Within HSE06+D3, SiI4 (Pa-3) is found to have a theoretical direct band gap of 3.68 eV. barium nickel tetrafluoride (Cmc2_1) was studied in revPBE+D3, where its theoretical direct band gap equals 1.71 eV. CsCl-type TiFe was studied in r2SCANh, where its spin magnetic moment of Ti equals 1.22 Bohr magnetons and its spin magnetic moment of Fe equals 2.57 Bohr magnetons. Within vdW-DF3-opt2, nickelous sulfate (Cmcm) (remark: in its own antiferromagnetic order) is found to have a net magnetization of 0.00 μB per atom. Within RPBE, paramelaconite (Cu4O3) (remark: in its own antiferromagnetic order) is found to have a net magnetization of 0.00 μB per atom. Within HSE06, Ba3Sr2Ti5O15 (C2/m) is found to have a mean atomic volume of 12.3 A^3/atom. CdCl2-type CoCl2 (R-3m) was studied in PBE+U, where its optical permittivity ε_opt equals 3.18. Within r2SCAN+D4, rock-salt europium monotelluride is found to have an elastic stiffness coefficient c33 of 98.3 GPa, an elastic stiffness coefficient c44 of 17.3 GPa and an elastic stiffness coefficient c66 of 17.3 GPa. In experiments on it, the C44 is 16.3 GPa (single crystal, 77.6 K, ultrasonic velocities).